Computed values

Zr2Al (I4/mcm), +3% uniaxial strain along [100]; EAM (force field); volume per atom: 21.4 Å3/atom
SrCd2PbTeSe3 (Pm); PET-OMAD-S (machine-learned potential); volume per atom: 30.9 Å3/atom
Rb2HOCl (P21/m); HSE; volume per atom: 25.0 Å3/atom
CuGa3P2Se2 (P-4m2); GGA-PBEsol; volume per atom: 20.8 Å3/atom
ordered Al0.75Ga0.25O (P1), -1.2% uniaxial strain along [001]; PET-MAD-S 1.6 (machine-learned potential); volume per atom: 14.7 Å3/atom
SrCuSn (P63/mmc); PET-OMAD-S (machine-learned potential); volume per atom: 26.3 Å3/atom
GaI2 (C2/m); vdW-DF-cx; volume per atom: 40.2 Å3/atom [expt.: GaI2 (R3c): volume 39.97 Å³/atom (diffraction)]
RuPdSi (F-43m); PET-OMat-S (machine-learned potential); volume per atom: 15.1 Å3/atom
BaAs2B2O7 (R32); MACE-MPA-0+D3(BJ) (machine-learned potential); volume per atom: 13.1 Å3/atom
BeZnTeS (Pm); SG4; volume per atom: 20.4 Å3/atom
CuNi2Al3 (P4/mmm); r²SCAN; volume per atom: 12.1 Å3/atom
CaAgSb (P6_3mc); r²SCAN; volume per atom: 25.1 Å3/atom [expt.: CaAgSb (Pnma): volume 24.75 Å³/atom (diffraction)]
CsRbZnS (F-43m); r²SCAN; volume per atom: 34.7 Å3/atom
Y2TeSeF2 (C2/m), +1% biaxial strain in the (010) plane; GGA-PBEsol; volume per atom: 22.4 Å3/atom
Mg2PtAg (P4/mmm); PET-MAD-S 1.6 (machine-learned potential); volume per atom: 16.7 Å3/atom
Ti2VMoN2 (Imm2), -2% uniaxial strain along [001]; r²SCAN+rVV10; volume per atom: 11.7 Å3/atom